| crystal | symmetry | case | method | result | measured |
|---|---|---|---|---|---|
| Hf3BN2 | Immm | Mg at an interstitial site (Mg_i) | r2SCAN meta-GGA | voltage on addition of one Mg atom -3.58 V; excess volume of the cell with one added Mg atom over the pristine cell 22.0 Å³; change in total magnetic moment of the cell on adding one Mg atom 0.00 μ_B | - |
| Ti2Ca2BaO7 | I4/mmm | - | HSE06 hybrid DFT | calculated minimum direct band gap 3.54 eV; calculated band gap in the presence of spin-orbit coupling 3.25 eV | - |
| Pt2AgSe3 | P-3m1 | - | r2SCAN meta-GGA | magnetization M 0.0 μ_B/atom | - |
| Zr4MgC3 | P6_3/mmc | - | r2SCAN meta-GGA | enthalpy of formation -0.8 eV atom⁻¹ | - |
| Ge3TeSe2 | P-3m1 | (0001) surface plane | r2SCAN+rVV10 | work function 4.3 eV | - |
| Tl3NaSe4 | P4/mcc | - | r2SCAN+rVV10 | magnetization M 0.0 μ_B/atom | - |
| HgAg2GeTeSe3 | Cm | - | r2SCAN+rVV10 | enthalpy of formation -0.2 eV atom⁻¹ | - |
| PdLaSb2 | P4/nmm | (102) surface plane | r2SCAN+rVV10 | work function 4.0 eV | - |
| ordered Sr2Mg0.125Zn0.875P2 | P1 | - | HSEsol | calculated band gap in the presence of spin-orbit coupling 1.51 eV; mass density 3.99 g/cm3; ΔE vs. competing phases 1 meV/atom | - |
| Nb2C | P-3m1 | S at an interstitial site (S_i) | r2SCAN meta-GGA | change in total magnetic moment of the cell on adding one S atom 0.00 μ_B | - |
| SnCdSbP | Cc | - | G0W0 with spin-orbit coupling | calculated energy band gap 0.4 eV | - |
| SnVO4 | Cmmm | - | r2SCAN+U+rVV10 | bulk modulus B0 239 GPa | - |
| NbCuO3 | C2/m | - | r2SCAN meta-GGA | enthalpy of formation -2.1 eV atom⁻¹ | - |
| Cu2MgSnSe4 | I-42m | - | derived from HSE06, and from the study of doping limits (r2SCAN+rVV10, against HSE06's band edges) | energy difference between the n-type and p-type doping limits 0.50 eV | - |
| Cu6Sr2P5 | I4/mmm | - | r2SCAN meta-GGA | average volume per atom 16 Å^3/atom | volume 16.06 Å³/atom (293 K, diffraction) |
| GaAu2Pd5 | I4/mmm | - | r2SCAN meta-GGA | calculated energy band gap 0.0 eV | - |